Computed values

crystal, space group, functional, remark, formation energy per atom [eV atom⁻¹], experimental value
Sc3Al2As3Se3, Pmm2, PET-OMat-S (machine-learned potential), -, -0.91, -
NbRuP, Pnma, BEEF-vdW, doubtful: it includes the strain energy of another functional's geometry, -0.85, -
Li4OBrCl, Cmcm, MACE-MPA-0 (machine-learned potential), -, -1.84, -
Cu2P, Fm-3m, HSE, doubtful: it includes the strain energy of another functional's geometry, -0.09, -
InGaS3, P61, HSE, doubtful: it includes the strain energy of another functional's geometry, -0.73, -
cubic CeO2, -, r2SCAN+D4, -, -3.77, "formation enthalpy -1090 kJ/mol, or -3.767 eV/atom (powder, calorimetry)"
V2Se3, P21/m, r²SCAN, -, -0.83, -
AlGa4NP4, P1, HSE, -, -0.52, -